Calculated properties

Compound	Space group	System	Functional	Remark	Result	experimental value
MgYCu₂	P6₃/mmc	at a pressure of 20 GPa	r²SCAN	-	lattice constant a 4.251 Å; lattice constant c 7.895 Å; density 6.459 g/cm³; mean distance to the nearest neighbour 2.581 Å; shortest distance from Mg to its first shell of neighbours 2.552 Å; longest distance from Mg to its first shell of neighbours 2.552 Å	-
ilmenite-type MnGeO₃	R-3	-0.5% equibiaxial strain in (0001)	r²SCAN	-	lattice constant a 4.992 Å; lattice constant c 14.43 Å; density 5.617 g/cm³; mean distance to the nearest neighbour 1.915 Å; shortest distance from Mn to its first shell of neighbours 2.081 Å; longest distance from Mn to its first shell of neighbours 2.321 Å	MnGeO3 (ilmenite, R-3): a = 5.013 Å (high-pressure phase); unstrained MnGeO3 (orthopyroxene, Pbca): density = 4.777 g/cm³ (calculated from lattice constants, X-ray diffraction)
Co2B	I4/mcm	at 2.5 GPa	r²SCAN	-	lattice constant a 4.907 Å; lattice constant c 4.244 Å; density 8.363 g/cm³; mean distance to the nearest neighbour 2.111 Å; shortest distance from Co to its first shell of neighbours 2.111 Å; longest distance from Co to its first shell of neighbours 2.691 Å	Co2B (C16 type, I4/mcm) at ambient pressure: a = 5.016, c = 4.221 Å; Co2B (I4/mcm) at ambient pressure: density = 8.048 g/cm³ (X-ray)
ReCl₆	P-31m	+1% equibiaxial strain in (0001)	r2SCAN+rVV10	-	lattice constant a 5.980 Å; lattice constant c 5.422 Å; density 3.945 g/cm³; mean distance to the nearest neighbour 2.285 Å; shortest distance from Re to its first shell of neighbours 2.285 Å; longest distance from Re to its first shell of neighbours 2.285 Å	-
VB	I4₁/amd	at a pressure of 10 GPa	GGA-PBEsol	-	lattice constant a 2.945 Å; lattice constant c 15.83 Å; density 5.978 g/cm³; mean distance to the nearest neighbour 1.984 Å; mean distance from the V site to its 7 nearest neighbours 2.215 Å	VB (Cmcm) at ambient pressure: density = 5.62 g/cm³ (X-ray density)
C₁₄H₈S₆	P2₁/c	at a pressure of 1 GPa	r2SCAN+D3(BJ)	-	lattice constant a 7.492 Å; lattice constant b 5.907 Å; lattice constant c 30.85 Å; density 1.819 g/cm³; mean distance to the nearest neighbour 1.278 Å; shortest distance from C to its first shell of neighbours 1.075 Å	C14H8S6 (P21/c): a = 7.829 Å (single crystal, 298.1 K, single-crystal X-ray diffraction, on the paper's own axes)
Cd₇S₅SeTe	R3m	-	r²SCAN	-	lattice constant a 3.937 Å; lattice constant c 68.11 Å; density 6.287 g/cm³; mean distance to the nearest neighbour 2.764 Å	-
Sr2Sc2O5	C2/m	-	r²SCAN	-	lattice constant a 11.50 Å; lattice constant b 4.163 Å; lattice constant c 6.129 Å; density 4.299 g/cm³; mean distance to the nearest neighbour 2.122 Å; β of the conventional cell 114.7 °	-
Cd₃Zn₃SeTe₅	P2/m	at a pressure of 6 GPa	r²SCAN	-	lattice constant a 6.993 Å; lattice constant b 4.006 Å; lattice constant c 9.883 Å; density 7.501 g/cm³; mean distance to the nearest neighbour 2.763 Å; shortest distance from Zn to its first shell of neighbours 2.705 Å	-
ordered Hf₀.₈Zr₀.₂S₁.₈Te₀.₂	P3m1	-	r2SCAN+D3(BJ)	-	lattice constant a 3.657 Å; lattice constant c 29.84 Å; density 5.869 g/cm³; mean distance to the nearest neighbour 2.562 Å; shortest distance from S to its first shell of neighbours 2.501 Å; longest distance from S to its first shell of neighbours 2.564 Å	-
MgLa₂Cu₃Al₄	P-4m2	-	r²SCAN	-	lattice constant a 4.307 Å; lattice constant c 10.71 Å; density 5.020 g/cm³; mean distance to the nearest neighbour 2.675 Å; shortest distance from Al to its first shell of neighbours 2.453 Å; longest distance from Al to its first shell of neighbours 2.686 Å	-
CuBC₄N₄	P-43m	-	HSE	-	lattice constant a 5.441 Å; density 1.839 g/cm³; mean distance to the nearest neighbour 1.277 Å	a = 5.431 Å (X-ray diffraction), density = 1.849 g/cm³ (from X-ray cell)
MgCd₅Se₃Te₃	Pm	-	HSE	-	lattice constant a 7.739 Å; lattice constant b 4.475 Å; lattice constant c 10.97 Å; density 5.273 g/cm³; mean distance to the nearest neighbour 2.704 Å; β of the conventional cell 90.03 °	-
Pt₂Al	Pnma	+1.5% equibiaxial strain in (100)	r²SCAN	-	lattice constant a 5.337 Å; lattice constant b 4.137 Å; lattice constant c 8.060 Å; density 15.57 g/cm³; mean distance to the nearest neighbour 2.546 Å; shortest distance from Al to its first shell of neighbours 2.546 Å	-
ZnV₂O₂F₈	C2/m	at a pressure of 1 GPa	rev-vdW-DF2	-	lattice constant a 8.368 Å; lattice constant c 7.231 Å; density 3.268 g/cm³; mean distance to the nearest neighbour 1.773 Å; mean distance from the Zn site to its 6 nearest neighbours 2.030 Å	-
Ni5Cu	P-6m2	-	GGA-PBEsol	-	lattice constant a 2.453 Å; lattice constant c 12.14 Å; density 9.369 g/cm³; mean distance to the nearest neighbour 2.451 Å	-
BaNi₂Zn₃	Cmcm	-	r²SCAN	-	lattice constant a 10.50 Å; lattice constant b 7.850 Å; lattice constant c 5.169 Å; density 7.029 g/cm³; mean distance to the nearest neighbour 2.587 Å; shortest distance from Zn to its first shell of neighbours 2.457 Å	-
CuInSTe	R3m	-	r²SCAN	-	lattice constant a 4.209 Å; lattice constant c 20.29 Å; density 5.411 g/cm³; mean distance to the nearest neighbour 2.445 Å	-
Co₇Ni₂Cu	P3m1	-3.6% uniaxial deformation along [0001]	r²SCAN	-	lattice constant a 2.494 Å; lattice constant c 19.56 Å; density 9.350 g/cm³; mean distance to the nearest neighbour 2.408 Å; shortest distance from Ni to its first shell of neighbours 2.422 Å; longest distance from Ni to its first shell of neighbours 2.494 Å	-
CaMoO₄	P4/nbm	-	r²SCAN	-	lattice constant a 5.578 Å; lattice constant c 4.957 Å; density 4.306 g/cm³; mean distance to the nearest neighbour 1.898 Å	CaMoO4 (powellite, I41/a): density = 4.23 g/cm³ (specific gravity of mineral)
CoPd₂Zn	P4mm	-0.75% equibiaxial strain in (001)	GGA-PBEsol	-	lattice constant a 2.712 Å; lattice constant c 7.130 Å; density 10.68 g/cm³; mean distance to the nearest neighbour 2.556 Å; shortest distance from Pd to its first shell of neighbours 2.544 Å; longest distance from Pd to its first shell of neighbours 2.792 Å	-
Sr₂ZrPt₃Sb₄	P-4m2	+1.2% equibiaxial strain in (001)	r²SCAN	-	lattice constant a 4.669 Å; lattice constant c 11.29 Å; density 9.030 g/cm³; mean distance to the nearest neighbour 2.890 Å; shortest distance from Pt to its first shell of neighbours 2.688 Å; longest distance from Pt to its first shell of neighbours 2.836 Å	-
Co₅Al₄	I4/mmm	-	GGA-PBEsol	-	lattice constant a 7.591 Å; lattice constant c 3.677 Å; density 6.310 g/cm³; mean distance to the nearest neighbour 2.373 Å; shortest distance from Al to its first shell of neighbours 2.304 Å; longest distance from Al to its first shell of neighbours 2.554 Å	-
TcCuF6	R-3	+0.75% biaxial strain in the (0001) plane	r²SCAN	-	lattice constant a 4.955 Å; lattice constant c 13.83 Å; density 4.667 g/cm³; mean distance to the nearest neighbour 1.930 Å; shortest distance from F to its first shell of neighbours 1.914 Å; longest distance from F to its first shell of neighbours 2.045 Å	-
W2Re2S7Se	P3m1	at 2 GPa	r2SCAN+D3(BJ)	-	lattice constant a 3.164 Å; lattice constant c 24.16 Å; density 8.274 g/cm³; mean distance to the nearest neighbour 2.401 Å; mean distance from the W site to its 6 nearest neighbours 2.402 Å	-
NbTe	P6₃/mmc	+1% equibiaxial strain in (11-20)	r²SCAN	-	lattice constant a 4.565 Å; lattice constant c 5.327 Å; density 7.693 g/cm³; mean distance to the nearest neighbour 2.800 Å; shortest distance from Nb to its first shell of neighbours 2.664 Å; longest distance from Nb to its first shell of neighbours 2.953 Å	-
rambergite (MnS)	-	at a pressure of 0.5 GPa	GGA-PBEsol	not the ground state	lattice constant a 3.921 Å; lattice constant c 6.316 Å; density 3.436 g/cm³; mean distance to the nearest neighbour 2.388 Å; shortest distance from S to its first shell of neighbours 2.388 Å; longest distance from S to its first shell of neighbours 2.397 Å	MnS (wurtzite, P63mc) at ambient pressure: density = 3.248 g/cm³; MnS (γ, wurtzite, P63mc) at ambient pressure: a = 3.984 Å (298 K)
ZnSiP₂	Pna2₁	-	HSE	-	lattice constant a 6.465 Å; lattice constant b 7.597 Å; lattice constant c 6.208 Å; density 3.385 g/cm³; mean distance to the nearest neighbour 2.272 Å; shortest distance from Si to its first shell of neighbours 2.234 Å	ZnSiP2 (I-42d): density = 3.35 g/cm³ (298 K, pycnometry)
Na₂H₁₁PO₈	Pmn2₁	-	r2SCAN+D3(BJ)	-	lattice constant a 7.062 Å; lattice constant b 6.394 Å; lattice constant c 8.994 Å; density 1.766 g/cm³; mean distance to the nearest neighbour 1.215 Å; shortest distance from H to its first shell of neighbours 0.976 Å	a = 7.19, b = 6.447, c = 9.23 Å (diffraction, on the paper's own axes)
Mg₂CrTaN₄	P2/m	+1.5% uniaxial deformation along [100]	HSE	-	lattice constant a 5.276 Å; lattice constant b 3.040 Å; lattice constant c 5.306 Å; density 6.973 g/cm³; mean distance to the nearest neighbour 2.124 Å; shortest distance from Mg to its first shell of neighbours 2.197 Å	-
C₈H₂₀AuF₆N₄P	C2/m	-	HSE06+D3	-	lattice constant a 12.26 Å; lattice constant b 7.152 Å; lattice constant c 8.571 Å; density 2.299 g/cm³; mean distance to the nearest neighbour 1.221 Å; β of the conventional cell 98.54 °	a = 12.255, b = 7.216, c = 8.599 Å (single crystal, 90 K, single-crystal X-ray diffraction, on the paper's own axes)
Li₂SiWO₆	R3	-	r²SCAN	-	lattice constant a 4.894 Å; lattice constant c 13.99 Å; density 5.525 g/cm³; mean distance to the nearest neighbour 1.847 Å	-